Compound; Space group; Case; Theory; Remark; Result; experiment
Cs₂MoOF₅; I4mm, No. 107; -; HSE06; doubtful: two programs disagree under PBEsol; "lattice parameter along the a axis 6.590 angstrom; unit-cell parameter c 9.251 angstrom"; -
HgZn₄SSe₄; R3m, No. 160; -1% biaxial strain in the (10-10) plane; Stillinger-Weber (force field); -; "energy relative to the unstrained structure 1.535 meV atom⁻¹; mean in-plane normal stress in the tension-positive convention -1.060 GPa"; -
Li₃PTeSe₃; Cm, No. 8; -0.75% biaxial strain in the (100) plane; BLYP; -; atomic volume 26.1 Å^3/atom; -
Ca₃PBr₃; Pm3̄m, No. 221; -; PBEsol; without LO-TO splitting; highest optical phonon frequency at Γ 226 1/cm; -
fluorite CaF₂; -; +3% biaxial strain in the (110) plane; r2SCAN; -; "lowest zone-centre optic mode frequency (negative when imaginary) 210.8 1/cm; κl,avg (300 K) 6.630 W/(m·K); mean phonon thermal conductivity κph at 300 K, excluding phonon-isotope scattering 6.654 W/(m·K)"; unstrained CaF2 (Fm-3m): thermal conductivity 9.7 W/(m K) (295 K, two-strip method)
SiSn; Fmmm, No. 69; +1.6% biaxial strain in the (010) plane, other dimensions held; r2SCAN; -; "nearest-neighbor distance averaged over all atoms 2.551 angstrom; minimum first-shell distance around Si 2.453 angstrom; maximum first-shell bond length around silicon 2.648 angstrom"; -
FrYSe₂; R3̄m, No. 166; -1.6% uniaxial strain along [11-20]; HSE06; -; lowest zone-centre optic mode frequency (negative when imaginary) 46.15 1/cm; -
In3Ga3As2Sb4; P3m1; on the lattice of In3Al3As2Sb4; HSE06; -; theoretical band-gap energy 0.00 eV; -
SrV₂O₆; C2/m, No. 12; -; PBEsol; without LO-TO splitting; highest optical phonon frequency at Γ 994 1/cm; -
Mg2Ga2S5; P-3m1; -; HSE06+D3; -; lowest zone-centre optic mode frequency (negative when imaginary) 40.97 1/cm; -
ScAsSe₃; P2₁/m, No. 11; -; HSE06; -; theoretical smallest direct gap 1.175 eV; -
TaNi2Si2; I4/mmm; -; r2SCAN+rVV10; -; atomic volume 12.6 Å^3/atom; -
CrB-type YSi; Cmcm; -0.8% uniaxial strain along [100]; LDA; -; "density of states within about 0.2 eV of the Fermi energy 0.545 states/eV per atom; average Fermi velocity 4.220 10⁵ m/s; energy relative to the unstrained structure 0.622 meV atom⁻¹; uniaxial stress (tension positive) -1.181 GPa"; -
Ca₂SnGeSe₄; P2/m, No. 10; -0.75% biaxial strain in the (001) plane; r2SCAN; -; lowest zone-centre optic mode frequency (negative when imaginary) -49.10 1/cm; -
Na2AgF3; Immm; -; SevenNet-l3i5+D3(BJ) (machine-learned potential); -; atomic volume 13.5 Å^3/atom; -
ZrTiSi; P6̄2m, No. 189; -; LDA; -; density of states within about 0.2 eV of the Fermi energy 0.697 states/eV per atom; -
BeGaAlTe₄; I4̄, No. 82; +1.6% biaxial strain in the (001) plane; PET-MAD-S 1.6+D3(BJ) (machine-learned potential); -; "energy relative to the unstrained structure 2.848 meV atom⁻¹; mean in-plane normal stress in the tension-positive convention 0.974 GPa"; -
Rb₂PdF₂I₂; Pmm2, No. 25; -; TM; -; electron band mass 0.80 m_0; -
CO₂; P4₂/mnm, No. 136; at 4 GPa; rVV10; -; atomic volume 11.4 Å^3/atom; CO2 (Pa-3) at ambient pressure: volume 14.82 Å³/atom (150 K, diffraction)
YAP (YAlO₃); -; +1.2% uniaxial strain along [100]; PBEsol; -; static dielectric constant ε0 17.0; unstrained YAlO3 (Pnma): static permittivity 15.7 (at microwave frequency)
thortveitite-type In2Ge2O7; C2/m; +3.6% shear strain between [100] and [010]; PBEsol; without LO-TO splitting; highest optical phonon frequency at Γ 979 1/cm; -
Ti₄CoPd; Cmmm, No. 65; -; PET-OMat-S (machine-learned potential); -; bulk modulus 136 GPa; -
Mg₂In₃AlO₈; R3̄m, No. 166; -; r2SCAN; -; "density ρ 5.434 g/cm³; nearest-neighbor distance averaged over all atoms 2.007 angstrom; lattice parameter along the a axis 6.216 angstrom; unit-cell parameter c 15.01 angstrom; mean distance d_avg of the 4 nearest atoms from the Mg site 2.026 angstrom"; -
Mn2B; I4/mcm; at 8 GPa; HSE06; -; theoretical band-gap energy 0.00 eV; Mn2B (phase not stated) at ambient pressure: band gap 0 eV (a metal, no gap)